Computed values

| Compound | Symmetry | Case | Method | Remark | Volume [Å³ per atom] | experimental value |
|---|---|---|---|---|---|---|
| Y₃B₂ | R3̄m | - | r2SCAN+D3(BJ) | - | 23 | - |
| InGaSSe₂ | Cc | - | vdW-DF3-opt1 | - | 25 | - |
| Ga3As2Sb | Cmc21 | - | DFT (r2SCAN) | - | 25 | - |
| copper(II) sulfide | P6₃mc | - | DFT (LDA) | - | 17 | CuS (P63/mmc): volume 16.96 Å³/atom (295 K, diffraction) |
| cadmium sulfide | P3₁21 | - | DFT (LDA) | doubtful | 19 | CdS (F-43m): volume 24.81 Å³/atom (diffraction) |
| β-silver cadmium iodide | I4̄2m | (100) in-plane biaxial strain of -2.4% | DFT (r2SCAN) | - | 38 | - |
| HfGa₂Al₃ | P4̄m2 | - | DFT (r2SCAN) | - | 18 | - |
| 3R-tantalum diselenide | - | - | r2SCAN+D3(BJ) | - | 22 | TaSe2 (P63/mmc): volume 21.67 Å³/atom (diffraction) |
| IBr₃ | P1̄ | external pressure of 1 GPa | DFT (LDA) | - | 29 | - |
| In2Al5P3As4 | R3m | - | PET-OMAD-S (machine-learned potential) | - | 23 | - |
| MgCd₅Se₆ | C222 | - | DFT-PBEsol | - | 28 | - |
| Cs₂PtF₄Cl₂ | I4/mmm | - | DFT-PBEsol | - | 23 | - |
| K₂RhO₂F | P3̄m1 | - | DFT (r2SCAN) | - | 14 | - |
| VGe₂W₃ | P4/mmm | - | hybrid DFT (HSE06) | - | 15 | - |
| Hf₂Nb₂CN₃ | P4mm | - | HSEsol | - | 11 | - |
| FeB-type titanium monosilicide | Pnma | (001) in-plane biaxial strain of -1% | DFT (r2SCAN) | - | 15 | - |
| alpha-ThSi2-type lanthanum digermanide | - | +1% uniaxial strain parallel to [001] | hybrid DFT (HSE06) | - | 24 | - |
| PtN₂O₂ | R3̄m | - | HSE06+D3 | - | 14 | - |
| In5N4P | R3m | at 5 GPa | hybrid DFT (HSE06) | - | 17 | - |
| B2 ruthenium aluminide | Pm3̄m | - | DFT (r2SCAN) | - | 13 | volume 13.39 Å³/atom (diffraction) |
| Cd₅S₄Se | Cm | - | hybrid DFT (HSE06) | - | 26 | - |
| KCdYF₆ | P312 | - | PET-MAD-S 1.6 (machine-learned potential) | - | 18 | - |
| Mg₂SnGeP₄ | I4̄ | - | DFT-PBEsol | - | 23 | - |
| titanium dioxide | Pmmn | - | DFT-PBEsol | - | 12 | TiO2 (P42/mnm): volume 10.38 Å³/atom (diffraction) |